DFT results

When PbS (lead sulphide) [P63mc, no. 186] is calculated with rev-vdW-DF2, the lattice constant a is 4.103 Å, the lattice constant c is 7.417 Å, the density is 7.348 g/cm³ and the mean distance to the nearest neighbour is 2.899 Å. Measurements on PbS (cubic, Fm-3m) find a density of 7.5973 g/cm³.
When Au2In [P63/mmc] is calculated with r2SCAN, the lattice constant a is 4.801 Å, the lattice constant c is 5.751 Å, the density is 14.72 g/cm³ and the mean distance to the nearest neighbour is 2.806 Å.
We ran PBE on CoNi7Si4 [P-3m1, no. 164] (at 5 GPa) and found that its lattice constant a is 3.877 Å, its lattice constant c is 9.873 Å, its density is 7.521 g/cm³, its mean distance to the nearest neighbour is 2.316 Å, its shortest distance from Co to its first shell of neighbours is 2.473 Å and its longest distance from Co to its first shell of neighbours is 2.586 Å.
We ran PBEsol on In3Ga3N4As2 [Cm] (+2% biaxial strain in the (001) plane) and found that its lattice constant a is 13.72 Å, its lattice constant b is 3.608 Å, its lattice constant c is 8.602 Å, its density is 6.158 g/cm³, its mean distance to the nearest neighbour is 2.108 Å and its shortest distance from Ga to its first shell of neighbours is 1.931 Å.
When Li2O [Pn-3m] (at 2 GPa) is calculated with LDA, the lattice constant a is 4.026 Å, the density is 1.520 g/cm³, the mean distance to the nearest neighbour is 1.743 Å and the mean distance from the Li site to its 2 nearest neighbours is 1.743 Å. In the lab, Li2O (Fm-3m) at ambient pressure shows a density of 2.01 g/cm³ (288 to 293 K).
When AlGa2O6Sc [P1, no. 1] (+1% biaxial strain in the (100) plane) is calculated with PBEsol, the lattice constant a is 6.146 Å, the lattice constant b is 6.393 Å, the lattice constant c is 6.718 Å, the density is 4.689 g/cm³, the mean distance to the nearest neighbour is 1.861 Å and the shortest distance from Al to its first shell of neighbours is 1.767 Å.
When Ga3Al2PAs4 [R3m] (+2% uniaxial strain along [0001]) is calculated with PBE, the lattice constant a is 4.012 Å, the lattice constant c is 50.29 Å, the density is 4.219 g/cm³, the mean distance to the nearest neighbour is 2.461 Å, the shortest distance from P to its first shell of neighbours is 2.414 Å and the longest distance from P to its first shell of neighbours is 2.444 Å.
When Al2GaIn2P5 [Cm, no. 8] (-3% biaxial strain in the (001) plane) is calculated with PBE, the lattice constant a is 12.91 Å, the lattice constant b is 3.893 Å, the lattice constant c is 9.898 Å, the density is 3.819 g/cm³, the mean distance to the nearest neighbour is 2.391 Å and the shortest distance from Al to its first shell of neighbours is 2.340 Å.
When Pt3SSe7Ti [P3m1, no. 156] (+1.2% biaxial strain in the (11-20) plane) is calculated with PBE+D3(BJ), the lattice constant a is 3.725 Å, the lattice constant c is 20.64 Å, the density is 8.227 g/cm³, the mean distance to the nearest neighbour is 2.512 Å, the shortest distance from Ti to its first shell of neighbours is 2.470 Å and the longest distance from Ti to its first shell of neighbours is 2.643 Å.
We ran rev-vdW-DF2 on graphite (carbon) [P63/mmc, no. 194] (+1% biaxial strain in the (0001) plane) and found that its lattice constant a is 2.490 Å, its lattice constant c is 6.652 Å, its density is 2.233 g/cm³, its mean distance to the nearest neighbour is 1.438 Å, its shortest distance from C to its first shell of neighbours is 1.438 Å and its longest distance from C to its first shell of neighbours is 1.438 Å. Measurements on unstrained C (graphite, P63/mmc) find a = 2.461, c = 6.708 Å (300 K, pyrolytic graphite). Measurements on unstrained C (hexagonal diamond (lonsdaleite, 2H), P63/mmc) find a density of 3.52 g/cm³ (theoretical density from lattice constants).
We ran PBE on ZrMo3Fe3Si6 [Cmm2] (remark: not the ground state) and found that its lattice constant a is 5.107 Å, its lattice constant b is 9.038 Å, its lattice constant c is 8.128 Å, its density is 6.330 g/cm³, its mean distance to the nearest neighbour is 2.512 Å and its shortest distance from Fe to its first shell of neighbours is 2.466 Å.
We ran rVV10 on GaGeSbSnTe5 [P3m1, no. 156] and found that its lattice constant a is 4.340 Å, its lattice constant c is 17.18 Å, its density is 6.050 g/cm³ and its mean distance to the nearest neighbour is 3.018 Å.
We ran r2SCAN+D3(BJ) on In8S2Se3Te3 [Pm, no. 6] (+1% biaxial strain in the (001) plane) and found that its lattice constant a is 7.151 Å, its lattice constant b is 4.145 Å, its lattice constant c is 17.02 Å, its density is 5.274 g/cm³, its mean distance to the nearest neighbour is 2.672 Å and its shortest distance from Se to its first shell of neighbours is 2.674 Å.
We ran PBE on wurtzite gallium antimonide [P63mc, no. 186] and found that its lattice constant a is 4.381 Å, its lattice constant c is 7.220 Å, its density is 5.300 g/cm³ and its mean distance to the nearest neighbour is 2.688 Å. In experiments on GaSb (F-43m), the density is 5.6 g/cm³.
When PdNiGe [Amm2] is calculated with PBE, the lattice constant a is 3.450 Å, the lattice constant b is 11.10 Å, the lattice constant c is 6.542 Å, the density is 9.456 g/cm³ and the mean distance to the nearest neighbour is 2.422 Å. In experiments on PdNiGe (PbFCl type, P4/nmm), the density is 9.74 g/cm³ (X-ray density, X-ray diffraction).
We ran PBEsol on Al2O6SrZr [R32, no. 155] and found that its lattice constant a is 5.251 Å, its lattice constant c is 12.72 Å, its density is 5.393 g/cm³, its mean distance to the nearest neighbour is 1.952 Å, its shortest distance from O to its first shell of neighbours is 1.850 Å and its longest distance from O to its first shell of neighbours is 2.063 Å.
When ordered Zr0.5Ti0.5N [P4/mmm, no. 123] (-2.4% biaxial strain in the (001) plane) is calculated with PBEsol, the lattice constant a is 3.045 Å, the lattice constant c is 4.438 Å, the density is 6.743 g/cm³, the mean distance to the nearest neighbour is 2.153 Å, the shortest distance from Zr to its first shell of neighbours is 2.153 Å and the longest distance from Zr to its first shell of neighbours is 2.219 Å.
When AlAs2K2Na [Ibam, no. 72] is calculated with PBE, the lattice constant a is 6.808 Å, the lattice constant b is 15.11 Å, the lattice constant c is 6.522 Å, the density is 2.752 g/cm³ and the mean distance to the nearest neighbour is 2.892 Å. In experiments on AlAs2K2Na (Ibam), the density is 2.85 g/cm³ (orthorhombic, X-ray density).
We ran PBEsol on half-Heusler AuBiCa and found that its lattice constant a is 6.854 Å, its density is 9.201 g/cm³ and its mean distance to the nearest neighbour is 2.968 Å. In the lab, AuBiCa (F-43m) shows a = 6.851 Å (diffraction).
We ran PBEsol on GeMn2Ni4Zn [C2/m, no. 12] and found that its lattice constant a is 7.655 Å, its lattice constant b is 3.721 Å, its lattice constant c is 7.410 Å, its density is 8.681 g/cm³, its mean distance to the nearest neighbour is 2.484 Å and its β of the conventional cell is 119.0 °.
We ran PBE on CuGaSTe [I212121, no. 24] (-2.4% biaxial strain in the (010) plane) and found that its lattice constant a is 5.571 Å, its lattice constant b is 5.923 Å, its lattice constant c is 11.15 Å, its density is 5.287 g/cm³, its mean distance to the nearest neighbour is 2.408 Å and its shortest distance from Te to its first shell of neighbours is 2.582 Å.
When AlAs2Ga2Sb [P3m1, no. 156] is calculated with PBE, the lattice constant a is 4.174 Å, the lattice constant c is 10.25 Å, the density is 4.704 g/cm³ and the mean distance to the nearest neighbour is 2.520 Å.
When AcH2 (actinium dihydride) [Fm-3m, no. 225] (-2.25% uniaxial strain along [111]) is calculated with r2SCAN, the lattice constant a is 5.891 Å, the density is 7.447 g/cm³, the mean distance to the nearest neighbour is 2.533 Å, the shortest distance from Ac to its first shell of neighbours is 2.533 Å, the longest distance from Ac to its first shell of neighbours is 2.557 Å and the mean transverse strain is 0.388 %. When unstrained AcH2 (CaF2 type, Fm-3m) is measured, the density is 8.35 g/cm³ (hydrogen content uncertain, AcH2+x, X-ray diffraction). When unstrained AcH2 (fcc, Fm-3m) is measured, a = 5.67 Å.
When Ba2O9SrTi3 [P4mm, no. 99] (+2.4% biaxial strain in the (001) plane) is calculated with PBEsol, the lattice constant a is 4.040 Å, the lattice constant c is 11.74 Å, the density is 5.635 g/cm³, the mean distance to the nearest neighbour is 2.119 Å, the shortest distance from Ti to its first shell of neighbours is 1.848 Å and the longest distance from Ti to its first shell of neighbours is 2.062 Å.
When Ge3Ni2Pt4 [Amm2, no. 38] is calculated with PBEsol, the lattice constant a is 3.257 Å, the lattice constant b is 11.75 Å, the lattice constant c is 6.720 Å, the density is 14.41 g/cm³ and the mean distance to the nearest neighbour is 2.449 Å.
When Li3Ni3TeO8 [R-3m] (-2.4% biaxial strain in the (0001) plane) is calculated with PBEsol, the lattice constant a is 5.771 Å, the lattice constant c is 14.74 Å, the density is 5.304 g/cm³, the mean distance to the nearest neighbour is 1.976 Å, the shortest distance from Ni to its first shell of neighbours is 1.954 Å and the longest distance from Ni to its first shell of neighbours is 2.046 Å.
When Cs2HgCl4 (cesium tetrachloromercurate) [P21, no. 4] is calculated with PBEsol, the lattice constant a is 7.430 Å, the lattice constant b is 7.362 Å, the lattice constant c is 9.718 Å, the density is 4.035 g/cm³, the mean distance to the nearest neighbour is 2.758 Å and the β of the conventional cell is 109.7 °.
When As8Ca4Ni17Sr [Amm2, no. 38] is calculated with PBE, the lattice constant a is 4.015 Å, the lattice constant b is 25.02 Å and the lattice constant c is 9.140 Å.
When BaSrTi2O6 [Pm] (+0.8% biaxial strain in the (100) plane) is calculated with PBEsol, the lattice constant a is 3.925 Å, the lattice constant b is 3.965 Å, the lattice constant c is 7.963 Å, the density is 5.583 g/cm³, the mean distance to the nearest neighbour is 2.076 Å and the shortest distance from Sr to its first shell of neighbours is 2.674 Å.
When CaGaO4Y [I4mm, no. 107] is calculated with PBE, the lattice constant a is 3.791 Å, the lattice constant c is 11.95 Å, the density is 5.079 g/cm³ and the mean distance to the nearest neighbour is 2.036 Å.
We ran r2SCAN on anti-CdCl2-type Cs2O [R-3m] (-1.2% biaxial strain in the (0001) plane) and found that its lattice constant a is 4.138 Å, its lattice constant c is 20.57 Å, its density is 4.602 g/cm³, its mean distance to the nearest neighbour is 2.838 Å, its shortest distance from Cs to its first shell of neighbours is 2.838 Å and its longest distance from Cs to its first shell of neighbours is 2.838 Å. When unstrained Cs2O (R-3m) is measured, a = 4.256, c = 18.99 Å (X-ray powder diffraction). When unstrained Cs2O (hexagonal, R-3m) is measured, the density is 4.65 g/cm³ (298 K).
When LiNaNb2O6 [R3, no. 146] (at 8 GPa) is calculated with PBEsol, the lattice constant a is 5.222 Å, the lattice constant c is 13.54 Å, the density is 4.855 g/cm³, the mean distance to the nearest neighbour is 1.934 Å, the shortest distance from Li to its first shell of neighbours is 2.078 Å and the change in volume is -5.979 %.